| compound | symmetry | system | theory | remark | result | experiment |
|---|---|---|---|---|---|---|
| Ni2Ca2Ge | - | (100)-oriented slab, about 9 Å thick, orientation given in the ordered crystal's axes, with strontium in place of the outermost calcium | PBEsol | - | average nearest-neighbour interatomic distance 2.510 Å; vertical height h between the lowest and highest atoms 8.031 Å; d_NN between a substituted site and the rest of the film 2.874 Å | - |
| Ba2GeTe4 | P21/m | - | PET-OMat-S (machine-learned potential) | - | atomic volume 39.6 Å³ per atom | - |
| InPd2Pu2 (100) surface | P4/mbm | t_film = 11.1 Å | LDA | not the ground state | total magnetic moment per atom 2.15 μ_B/atom | - |
| Mg3Au2Ag2 | R-3m | - | r2SCAN | - | atomic volume 17.7 Å³ per atom | - |
| BiMgCa | - | (100)-oriented slab, thickness ≈ 9 Å, indices referred to the ordered cell | rMS-RPBEl | - | average DOS within approximately ±0.2 eV of the Fermi level 0.319 states/eV per atom | - |
| Cs3RbAg2P2 | Pm | neutral Rb-on-Ag antisite, 32-atom cell | PBEsol | - | theoretical largest gap near E_F 0.690 eV; theoretical occupied-unoccupied gap 0.690 eV | - |
| Ag2K2GeS4 (001) surface | Fddd | t_film = 5.2 Å | r2SCAN | - | theoretical smallest direct gap 3.050 eV | - |
| ordered CaPbTe1.5S0.5 | I4/mmm | - | r2SCAN | - | hole effective mass (harmonic mean over directions) 0.152 m0; polycrystalline shear modulus in the Voigt-Reuss-Hill approximation 25.60 GPa; Hill Young's modulus E_H 64.39 GPa; Poisson's ratio (Hill) 0.258; longitudinal wave velocity of the polycrystalline aggregate 3.640 km s⁻¹; transverse elastic wave velocity in the polycrystal 2.080 km s⁻¹ | - |
| Al3Sc2La (110) surface | P4/mmm | t_film = 7.3 Å | HSE06 | doubtful: it includes the strain energy of another functional's geometry | E_surf 1.20 J m⁻² | - |
| ordered Al0.25Ga0.75Te0.75Se0.25 | Cm | - | HSE06+D3(BJ) | - | theoretical E_g 1.19 eV | - |
| Cs2CdTe2 | Ibam | - | HSE06 | - | ΔE_f -1.04 eV per atom | - |
| Sn2Zn3Ni2 | P63/mmc | neutral Zn vacancy defect (Vac_Zn) (9-fold site), periodic cell with 42 atoms | PBEsol | - | average DOS within approximately ±0.4 eV of the Fermi level 0.331 states/eV per atom | - |
| Mo3NbSe4Te4 | P3m1 | - | rVV10 | - | average DOS within approximately ±0.4 eV of the Fermi level 0.360 states/eV per atom | - |
| CdGeN2 (110) surface | I-42d | t_film = 6.9 Å | r2SCAN | - | E_surf 1.65 J m⁻² | - |
| In4P3Sb | P1 | neutral In vacancy (site 1 of 4), 32-atom cell, from the pure elements | LDA | doubtful: it includes the strain energy of another functional's geometry | ΔE_f 2.57 eV | - |
| K5AuP2 | R-3m | - | PET-OMat-S (machine-learned potential) | without LO-TO splitting | highest Γ-point phonon frequency 296 cm-1 | - |
| K3Au3As2 | R-3m | neutral K vacancy (18-fold site), 32-atom cell | r2SCAN+D3(BJ) | - | theoretical largest gap near E_F 1.366 eV; theoretical occupied-unoccupied gap 0.000 eV | - |
| ordered LaGa0.8Al0.2 (101) surface | P4/mmm | t_film = 10.9 Å | r2SCAN | - | E_vac − E_F 3.17 eV | - |
| huntite-type Al3NdB4O12 | - | neutral antisite B on the Al sublattice (B_Al), periodic cell with 40 atoms | PBEsol | - | net μ_spin per cell 6 Bohr magnetons; maximum site-projected spin moment 2.889 Bohr magnetons | - |
| PdScSi (11-20) surface | P-6m2 | t_film = 6.3 Å | HSE06 | doubtful: the cells may differ in a second way, such as a distortion that only some of them made, so their differences needn't come from the stated change | average DOS within approximately ±0.2 eV of the Fermi level 0.421 states/eV per atom | - |
| BiSn4Te5 | I4/m | - | PET-MAD-S 1.6 (machine-learned potential) | - | bulk modulus 39 GPa | - |
| Pt3Al | Pm-3m | Sn substituting for Pt, 1 in 24 | HSE06 | - | average DOS within approximately ±0.4 eV of the Fermi level 0.344 states/eV per atom | - |
| Mo3Ge4Si2 | C2/m | neutral Mo vacancy defect (Vac_Mo) (next to 5 Ge and 5 Si), periodic cell with 27 atoms | HISS | - | average DOS within approximately ±0.4 eV of the Fermi level 0.091 states/eV per atom | - |
| TaSc2BC | C2 | - | HSEsol | - | atomic volume 15.1 Å³ per atom | - |
| Pt3W (100) surface | Pmmn | t_film = 6.8 Å | r2SCAN | - | E_vac − E_F 5.26 eV | - |
| PbGe2F6 (010) surface | C2/m | t_film = 13.9 Å | PBEsol | - | ionization potential (IP) 5.91 eV | - |
| L12 In3Yb (111) surface | - | t_film = 10.5 Å | HISS | - | E_vac − E_F 3.91 eV | - |
| CuInS2 | Pnma | - | N12 | doubtful: it includes the strain energy of another functional's geometry | ΔE_f -0.34 eV per atom | CuInS2 (I-42d): formation enthalpy = -221.7 kJ/mol, or -0.5744 eV/atom |
| Hg4Cd2MgTe7 | Cm | - | r2SCAN | - | length of lattice vector a 20.16 Å; length of lattice vector b 4.643 Å; c-axis lattice parameter 11.34 Å | - |
| MgKSbCl6 | P312 | - | HSE06 | - | ΔE_f -1.55 eV per atom | - |
| ordered W0.625Mo0.375 (110) surface | P4/mmm | t_film = 8.9 Å | r2SCAN | - | E_surf 3.37 J m⁻² | - |
| Ag2InBS4 | I-4 | - | HSE06 | - | atomic volume 20.3 Å³ per atom | - |